DFT results

According to PBE0, 2H-copper indium oxide in P63/mmc, hexagonal has a calculated VBM–CBM gap of 2.0 eV.
According to DFT (PBE), PbGeBi2 in P3m1, trigonal has a calculated VBM–CBM gap of 0.0 eV.
When unstrained ScNbO4 (monoclinic wolframite-type, P2/c) is measured, the band gap is 4.8 eV (powder, UV-vis diffuse reflectance). At the HSE06 hybrid DFT level, ScNbO4 in Cmmm (on the lattice of GaNbO4) shows a calculated VBM–CBM gap of 3.6 eV.
At the PBE+D3(BJ) level, Au5HI4 in I4/mmm, tetragonal (remark: doubtful: the gap is so narrow that the bands may be crossed or inverted) shows a calculated VBM–CBM gap of 0.0 eV.
According to revTPSS, TaNb4N5 in P-6m2, hexagonal has a calculated VBM–CBM gap of 0.0 eV.
According to HSEsol, RbNbS3 in Amm2 (remark: doubtful: the step to a band edge, which was taken from another method's bands, may not hold here) has a calculated VBM–CBM gap of 0.6 eV.
In experiments on ZnSe (F-43m), the band gap is 2.58 eV (298 K). According to GW (G₀W₀@PBE), cubic zinc selenide has a calculated VBM–CBM gap of 2.4 eV.
According to DFT (PBE), BaPbTi2O6 in P4mm, tetragonal has a calculated VBM–CBM gap of 1.9 eV.